Simulation summary

formula	space group	case	method	calculated band-gap energy [eV]	experiment
silicon phosphide	P-3m1, no. 164	+2% biaxial strain in the (0001) plane	HSE06+D3(BJ)	0.87	unstrained SiP (Cmc21): band gap = 1.71 eV
phosphorus pentafluoride	P6_3/mmc, no. 194	-	revM11	15.62	-
NaSe	R3m	-	M06-2X	3.70	-
Ti4ZrN4	I4/m, no. 87	-	HSE06	0.00	-